First-principles data

[r2SCAN+rVV10] Cs3BaSbTe (P-6m2), element: Ba: lowest phonon frequency among zone-center optical and cell-doubling modes (dispersion-corrected r2SCAN) = -26 cm⁻¹
[r2SCAN] Li3Cu2In5O10 (P2/m, no. 10): atomic volume = 12.5 Å^3/atom
[r2SCAN] NaMg(CO3)F (P-6, no. 174): E_form = -2.40 eV per atom
[r2SCAN] Pb5Al2Te8 (P-3m1, no. 164), element: Te: average screening-induced shift of the tellurium 3d5/2 level = 0.61 eV
[isotropic Eliashberg theory in PBEsol] Ti2MoIr (Fm-3m, no. 225): isotropic Eliashberg Tc = 1.8 K
[r2SCAN+rVV10] WO3 (P2_1/c, no. 14): E_form = -2.33 eV per atom; vs lab value: WO3 (α): formation enthalpy -848 kJ/mol (298 K)
[PBE] RbAu (Pm-3m, no. 221): atomic volume = 36.9 Å^3/atom; vs lab value: volume 34.64 Å³/atom (diffraction)
[HSE06] Rb3AgO (Pm-3m, no. 221): calculated min. direct gap = 1.08 eV, mass density = 3.55 g/cm³, energy above the convex hull of competing phases = 66 meV per atom
[r2SCAN+rVV10] NaW2O2Br6 (Immm): total magnetic moment per atom = 0.00 μB/atom
[phonons alone in r2SCAN, at 300 K] KThPt2Sb2 (P-3m1, no. 164): electron mean free path λ at 300 K (r2SCAN) = 6.5 nm
[r2SCAN] RhTe2 (Pa-3): mass density = 8.66 g/cm³, energy above the convex hull of competing phases = 37 meV per atom, energy of cohesion = 3.76 eV per atom, N(EF) = 0.66 per eV per atom; vs lab value: density 8.89 g/cm³ (pyrite, polycrystal, X-ray density from lattice parameter)
[DD-RSH-CAM with spin-orbit coupling] KLa5Ti5O18 (R3, no. 146): calculated DD-RSH-CAM minimum direct gap minus fundamental gap = 0.07 eV